First-principles data

PBEsol run on tungsten aluminum sulfide WAlS4 (#12) finished: calculated band gap = 0.0 eV
r2SCAN run on Pd-Cu-Li compound PdCu2Li2 (#166) finished: calculated density = 6.639 g/cm^3, average nearest-neighbor distance ⟨dNN⟩ = 2.505 Å, lattice constant a = 4.090 Å, lattice parameter c = 12.81 Å, average distance from the Li site to its 14 nearest neighbors = 2.693 Å
HSE06 run on ScGaB2O6 (#148) finished: average electron effective mass = 1.60 m_0
HSE06 run on cadmium mercury zinc telluride Cd3Hg2ZnTe6 (#156), +2.4% (0001) biaxial strain, out-of-plane dimension fixed finished: calculated direct band gap = 0.649 eV, ⟨σ∥⟩ (tension positive) = 2.025 GPa
PBEsol run on CaNbB4 (P6/mmm) (remark: without LO-TO splitting) finished: maximum zone-center phonon frequency (no LO-TO splitting) = 795 cm⁻¹
M06-SX run on MgCd3SeTe3 (#156) finished: calculated band gap = 1.5 eV
PBEsol run on In5AlAs4Sb2 (#25) finished: average volume per atom = 29 Å³/atom
rVV10 run on C6H18N8O6Se2 (#2) finished: calculated band gap = 2.4 eV
r2SCAN run on Ti2Ru2Co2ZnAl (#115) finished: calculated density = 8.139 g/cm^3, average nearest-neighbor distance ⟨dNN⟩ = 2.557 Å, lattice constant a = 4.183 Å, lattice parameter c = 5.924 Å, average distance from the Ru site to its 8 nearest neighbors = 2.563 Å
PBEsol run on AlB2-type vanadium diboride (#191), -0.8% (0001) biaxial strain finished: calculated band gap = 0.0 eV; vs observed: unstrained VB2 (P6/mmm): band gap 0 eV (a metal, no gap)
HSE06 run on Ta-Nb-W-Cu compound Ta3NbW2Cu2 (#25) finished: formation energy = 0.1 eV/atom
r2SCAN0 run on magnesium zinc tin arsenide MgZnSn2As4 (#39) (remark: doubtful: it includes the strain energy of another functional's geometry) finished: relative energy vs. I-4 ordering = 28.45 meV atom⁻¹